* ordered Si₀.₅Ge₀.₅ [No. 58], on the lattice of SiSn: SevenNet-0 (machine-learned potential) G_VRH 22.86 GPa, Hill-averaged Young's modulus 51.18 GPa, ν_H 0.120, v_L (polycrystal) 4.187 km/s, speed of sound (shear waves, polycrystal) 2.752 km/s, θ_D^el 296.5 K
* Ga₂AlNAs₂ [No. 164]: HSE12 DOS within ~0.2 eV of E_F 0.231 states/eV per atom
* Be2Zn3S4Te [R3m]: DFT-r2SCAN electron effective mass m* 0.24 m_e
* AuAsSe [P21/m]: MS0 (remark: doubtful: it includes the strain energy of another functional's geometry) E_f 0.03 eV per atom
* Sc₃TiN₂ [No. 194], at 6 GPa: DFT-PBEsol theoretical VBM–CBM gap 0.00 eV
* GdO₂ [No. 12]: PBEsol+SOC magnetic moment 2.32 Bohr magnetons per atom
* Mg₂ZnBN₃ [No. 194], -1.5% biaxial strain in the (0001) plane: DD-PBE0 theoretical minimum vertical band gap 2.494 eV
* Li₃VO₄ [No. 217]: SevenNet-0 (machine-learned potential) cell volume per atom 8.8 Å³/atom; vs expt.: Li3VO4 (Pmn21): volume = 10.65 Å³/atom (diffraction)